DFT results

Crystal & Symmetry & Case & Method & Remark & Result & experimental value \\
\hline
Au2Ac3Si2 & C2/m & - & r²SCAN & - & heat of formation -0.79 eV atom⁻¹ & - \\
FeCuBa2O5 & Pmmm & neutral O vacancy (V(O)) & r²SCAN+U & - & total magnetic moment change ΔM upon vacancy formation -0.31 μB & - \\
Pt2AuGa & P2/m & (001) surface & r²SCAN & - & surface energy σ 1.04 J/m^2 & - \\
ThZrSb & I4/mmm & (001) surface & RPBE & - & E_a(NH3(g) dissociative adsorption, RPBE) 0.46 eV; ΔE‡(NH3* dissociation, RPBE) 0.90 eV; E_TS for NH3 dissociation in RPBE 0.46 eV; non-dissociative NH3 adsorption energy with the RPBE functional -0.44 eV; dissociative chemisorption energy of NH3 with fragments on neighbouring sites at the RPBE level -1.30 eV & - \\
Al2BeCdSe5 & P1 & - & r²SCAN+rVV10 & - & V/N 23.5 Å³ per atom & - \\
NbMo (B2) system at a degree of Mo richness of 0.49 & - & - & GGA-PBE & - & mean specific surface energy 2.47 J/m^2; scatter in the work function φ 366 meV; average of the surface stress 1.75 N/m & - \\
Pd2YSi2(001) & I4/mmm & - & r²SCAN & - & surface energy σ 1.78 J/m^2 & - \\
Mn5Si3-type Y5Si3(10-11) & - & - & GGA-PBE & perhaps lowered by a distortion & surface energy σ 1.25 J/m^2 & - \\
BaPtSe2O6 & C2/m & - & r²SCAN & - & total magnetic moment per atom 0.00 μB/atom & - \\
Si–S–Si dimer capped by H2N– on the left and –OH on the right under +0.5% applied strain & - & - & GGA-PBE & - & strain plus steric repulsion energy 0.12 eV per dimer; IP 4.43 eV & - \\
AlRu2Lu2 & C2/c & - & BEEF-vdW & - & volumetric mass density 9.73 g cm⁻³; DOS at E_F 0.76 per eV per atom & - \\
Ni2Pr2Li & P4/mbm & - & r²SCAN & 4f moments left out & total magnetic moment per atom 0.00 μB/atom & - \\
Al8Cr4Ca & I4/mmm & - & r²SCAN & - & total magnetic moment per atom 0.00 μB/atom & - \\
Ir2YSi2 & P4/nmm & compare: structure & GGA-PBEsol & - & volume calculated with the PBEsol functional 16.35 Å³ per atom; PBEsol formation energy -1.099 eV atom⁻¹ & volume = 16.12 Å³/atom (293 K, diffraction) \\
Cd(pyrazine)2NbOF5 at −0.5% strain & - & - & r²SCAN-D4 geometry with van der Waals radii & - & largest free sphere diameter D_f 4.22 Å & - \\
KSrFe4P4 & Cmmm & - & r²SCAN & - & V/N 18.3 Å³ per atom & - \\
SrTl2XeS2 & R-3m & - & r²SCAN+rVV10 & - & heat of formation -1.04 eV atom⁻¹ & - \\
InTl2KCl4 & Fmm2 & - & r²SCAN+rVV10 & - & total magnetic moment per atom 0.00 μB/atom & - \\
H in Ir with 50 ppm Ti at 555 °C and −1.5 GPa & - & - & PBE with harmonic solubility and trapping & positive pressure is hydrostatic tension & base-10 logarithm of the apparent Sieverts coefficient in mol/(m³ Pa^½) -6.01 & - \\
sodium-doped Cu2O with a dopant concentration of 10^18 cm⁻³, annealed at 600 °C after growth at 875 °C, an anion share of 1 and a hydrogen partial pressure of 10^0 bar & - & - & r²SCAN & hydrogen from H2 or its compound with the anion, whichever gives it the lower chemical potential & acceptor energy level 0.145 eV; log10 of the compensating charge concentration in cm⁻³ 16.07 & - \\
Zn2GaSe3Br & P1 & - & LDA & - & volumetric mass density 5.27 g cm⁻³ & - \\
Pt2CuZn & P4/mmm & neutral Zn vacancy & r²SCAN & - & total magnetic moment change ΔM upon vacancy formation 0.00 μB & - \\
rhombohedral LaOF & R-3m & ion: F, by: vacancy, directions: 1 & r²SCAN (on a learned potential's structures, which DFT didn't relax again where its forces were small, with any size correction from that potential's own relaxations) & - & F migration energy E_m (vacancy mechanism) 0.31 eV & - \\
BeCr2B2 & P4/mbm & - & GGA-PBE & - & heat of formation -0.42 eV atom⁻¹ & - \\